yellow-phase CsSnI3: theory against experiment

### Volume
| source | value | notes |
|---|---|---|
| lab | 43.59 Å³/atom | 300 K, diffraction |
| PBE0 | 46.2 Å³/atom | calculated |
| LDA | 40.08 Å³/atom | calculated |
| MS2 | 45.55 Å³/atom | calculated |
| r²SCAN | 45.45 Å³/atom | calculated |
| rev-vdW-DF2 | 43.57 Å³/atom | calculated |
| vdW-DF3-opt2 | 42.94 Å³/atom | calculated |
| PBE | 47.31 Å³/atom | calculated |
| r²SCAN+D3 | 43.99 Å³/atom | calculated |
| BLYP | 53 Å³/atom | calculated |
| BEEF-vdW | 49.03 Å³/atom | calculated |
| PBEsol | 42.69 Å³/atom | calculated |
| optB86b-vdW | 43.29 Å³/atom | calculated |
| vdW-DF-cx | 42.76 Å³/atom | calculated |
| HSE06 | 45.91 Å³/atom | calculated |